Calculated properties

With r2SCAN meta-GGA, we obtain for Ir2Rh3 (010) [P21/m] (5.7 Å film) (remark: doubtful) a DOS within ~0.2 eV of EF of 1.440 states/eV per atom.
Calculations on a neutral Sr vacancy defect in Sr2Ag4SbAs3 [P-4m2] (30-atom cell) with DFT (PBEsol) yield a DOS within ~0.4 eV of EF of 0.319 states/eV per atom.
Calculations on a Hf-for-Lu substitution in beta-lutetium disilicate (1 in 6) with r2SCAN meta-GGA (remark: doubtful) yield a substitution energy of 2.79 eV.
With vdW-DF3-opt2, we obtain for substitutional Bi in BC8 elemental silicon (1 in 64) a substitution energy of 1.42 eV.
With BLYP, we obtain for a Pd-for-Rh substitution (site 1 of 3) in Sc2Ir3Rh3B4 [P2/m] (1 in 6) (remark: doubtful: it includes the strain energy of another functional's geometry) a substitution energy of 0.54 eV.
Calculations on a Co-for-Pd substitution in MnFe2Pd2Ni7 [P-4m2] (1 in 8) with r2SCAN+rVV10 (remark: doubtful: it includes the strain energy of another functional's geometry) yield a substitution energy of 0.18 eV.
With r2SCAN meta-GGA, we obtain for a neutral Ga antisite on the Sc site in Y2ScGaN [P4/mmm] (30-atom cell) a mean outward displacement of first-shell atoms from the defect site of 0.205 Å and a greatest distance moved by any host atom of 0.354 Å.
Calculations on Zr4GeSi [P4/mcc] with DFT-LDA yield a DOS within ~0.4 eV of EF of 0.609 states/eV per atom.
With MS0, we obtain for a (10-10) thin film of Y2Pt4InAl (about 8 Å thick, with Ag for the outermost Pt) a work function of 3.52 eV.
With r2SCAN+rVV10, we obtain for a neutral Lu-on-Fe antisite (12-fold site) in LuFe4B [P6/mmm] (36-atom cell, from the pure elements) (remark: doubtful: it includes the strain energy of another functional's geometry) an E_f of 2.52 eV.
Calculations on KNaMnH6 [F-43m] with HSE06 hybrid DFT yield a highest spin magnetic moment among all atomic sites of 2.373 μB.
With HSE06 hybrid DFT, we obtain for Ca2Ni (010) [Pnma] (3.9 Å film) a DOS within ~0.2 eV of EF of 0.564 states/eV per atom.
Calculations on a Ge-for-As substitution in La2AsSe [Pmmn] (1 in 8) with r2SCAN+D3(BJ) (remark: doubtful: it includes the strain energy of another functional's geometry) yield a substitution energy of 1.58 eV.
With DFT (PBEsol), we obtain for neutral interstitial B in Sc4Si3 [I-43d] (28-atom cell) a DOS within ~0.4 eV of EF of 0.547 states/eV per atom.
Calculations on IrRu3O8 [Immm] with r2SCAN+rVV10 yield a DOS within ~0.4 eV of EF of 0.475 states/eV per atom and an energy relative to the composition-weighted average of RuO2 and IrO2 in their P42/mnm forms of -11.38 meV atom⁻¹.
With DFT (PBEsol), we obtain for the (110) surface of YPdNiIn [F-43m] (4.6 Å film) a DOS within ~0.2 eV of EF of 0.537 states/eV per atom.
With DFT (PBEsol), we obtain for the (11-20) surface of CdHg3ZnTe5 [R3m] (6.8 Å film) a conduction band minimum below the vacuum level of 3.98 eV.
With DFT (PBEsol), we obtain for Cd4HgS3Se2 [Imm2] a theoretical VBM–CBM gap of 0.34 eV.
Calculations on the (001) surface of Ti6CoCu5 [C2/m] (18.9 Å film) with DFT-LDA yield a total magnetic moment per atom of 0.05 μ_B/atom.
Calculations on Mg2Hg2Te3Se [Pm] with r2SCAN meta-GGA yield a mass per unit volume of 5.795 g/cm^3, a nearest-neighbor distance averaged over all atoms of 2.721 Å, a lattice constant a of 6.375 Å, a unit cell dimension b of 4.538 Å, a unit cell dimension c of 9.028 Å and a conventional unit-cell parameter β of 90.02 deg.
Calculations on ScZrGe4 [Amm2] with PET-MAD-S 1.6 (machine-learned potential) yield a formation energy of -0.62 eV per atom.
Calculations on Nb20LiGa15 [Amm2] with r2SCAN+SOC yield a DOS within ~0.4 eV of EF of 0.490 states/eV per atom.
With DFT (PBEsol), we obtain for Sr4Ta3NbO14 [Amm2] a formation energy of -3.13 eV per atom.
Calculations on the (010) face of MgTe2 (magnesium ditelluride) [Pnnm] (7.0 Å film) with DFT-LDA (remark: doubtful: it includes the strain energy of another functional's geometry) yield a surface energy γ of 0.38 J m-2.
With optPBE-vdW, we obtain for Ca3STe2 (10-10) [P63/mmc] (11.0 Å film) (remark: doubtful: the cells may differ in a second way, such as a distortion that only some of them made, so their differences needn't come from the stated change) an ionization potential of 4.28 eV.
With r2SCAN+D3(BJ), we obtain for a vanadium-for-Ti substitution in TiMoSSe3 [P-6m2] (1 in 6) a lattice constant a of 3.342 Å, a unit cell dimension c of 25.25 Å, a mean dopant–neighbour distance over the 6 closest atoms of 2.432 Å and a relative change in volume per atom of -0.852 %.
Calculations on a H-for-O substitution (site 7 of 7) in Zn3Mo2O9 [P21/m] (1 in 18) with N12 yield a M_tot per cell of 1.001 μB and a highest spin magnetic moment among all atomic sites of 0.699 μB.
Calculations on the (100) surface of RbClF [I4/mmm] (7.9 Å film) with vdW-DF-cx yield a conduction band minimum below the vacuum level of 3.14 eV.
Calculations on an In-for-Si substitution in CsKSiH6 [F-43m] (1 in 8) with DFT-LDA (remark: doubtful: the moment doesn't fit the electron count, so bands are partly filled on this k-mesh) yield a M_tot per cell of 0.500 μB and a highest spin magnetic moment among all atomic sites of 0.082 μB.
Calculations on La5AgIn4 (110) [P4/mmm] (10.4 Å film) with r2SCAN+SOC yield a work function of 2.85 eV.
Calculations on Pb substituting for W in 2H-WS2 [P63/mmc] (1 in 8) with mBEEF (remark: doubtful: the moment doesn't fit the electron count, so bands are partly filled on this k-mesh) yield a M_tot per cell of 1 μB and a highest spin magnetic moment among all atomic sites of 0.212 μB.
With TASK, we obtain for Cd5ZnO6 [C2/m] a theoretical largest energy gap near the Fermi level of 0.880 eV and a theoretical energy separation between the highest filled and lowest empty states of 0.880 eV. Experimentally, Cd5ZnO6 (alloy, Fm-3m) has an optical gap of 2.88 eV (film, optical absorption).